Computed values

| Compound | Symmetry | System | lab value | Theory | Atomic volume [A^3/atom] |
|---|---|---|---|---|---|
| ZnCaBaSb2 | Cmc2_1 | - | - | GGA-PBEsol | 30.3 |
| orthorhombic NaBF4 | - | - | volume = 12.11 Å³/atom (diffraction) | PBE0 | 12.3 |
| ordered Hf0.5Ti0.5Ta2 | F-43m | - | - | PET-OMat-S (machine-learned potential) | 19.5 |
| Ti4Te3Se | C2 | - | - | PET-OMat-S (machine-learned potential) | 20.4 |
| TaPt3 | P4/mmm | - | TaPt3 (Pmmn): volume = 15.39 Å³/atom (diffraction) | HSE | 15.7 |
| Pb2Na2S3 | C2/m | - | - | LC-ωPBE | 28.1 |
| Nb3Ir | Pm-3n | - | volume = 16.89 Å³/atom (diffraction) | r2SCAN+SOC | 17.1 |
| CdZn2Ti3 | Cmmm | - | - | r2SCAN+D3(BJ) | 16.1 |
| CuAu2SbSe4 | I-42m | pressure: 1 GPa | - | r²SCAN | 25.1 |
| ordered Mg0.25Hg0.75Se0.25Te0.75 | R3m | - | - | r²SCAN | 33.6 |
| stannite-type ZnAg2GeSe4 | - | - | - | HSE | 25.2 |
| ordered LaRu2Si1.5Ge0.5N | Amm2 | - | - | PET-OMat-S (machine-learned potential) | 16.6 |
| Ca4Cu3AuGa2 | Cm | - | - | HSE12s | 22.1 |
| rock salt HfN | Fm-3m | uniaxial strain ∥ [111]: -0.8% | unstrained HfN (Fm-3m): volume = 11.53 Å³/atom (diffraction) | vdW-DF3-opt1 | 11.4 |
| AgBaSb | P-6m2 | - | AgBaSb (P63/mmc): volume = 30.99 Å³/atom (diffraction) | MS-PBEl | 32.2 |
| ordered ZnSn0.5Si0.5As2 | I-42m | pressure: 1.5 GPa | - | r2SCAN+SOC | 22.8 |
| MoAlB MAB phase | Cmcm | - | volume = 11.61 Å³/atom (diffraction) | r²SCAN | 11.6 |
| β-SiC | - | - | volume = 10.35 Å³/atom (diffraction) | r²SCAN | 10.3 |
| Au5Hf | P-62m | - | - | optB88-vdW | 18.4 |
| Ga6AuLa | P4/mmm | - | - | HSE | 19.9 |
| Nb5Mo | Cmmm | - | - | PET-OMat-S (machine-learned potential) | 17.8 |
| ordered Zn0.25Cd0.5Hg0.25S0.75Se0.25 | Pm | - | - | SevenNet-l3i5 (machine-learned potential) | 25.7 |
| half-Heusler AgMgSb | - | - | AgMgSb (I-4c2): volume = 22.27 Å³/atom (diffraction) | r²SCAN | 23.0 |
| MoW2S6 | Cm | +1.2% biaxial strain parallel to (001) | - | HSE06+D3(BJ) | 17.0 |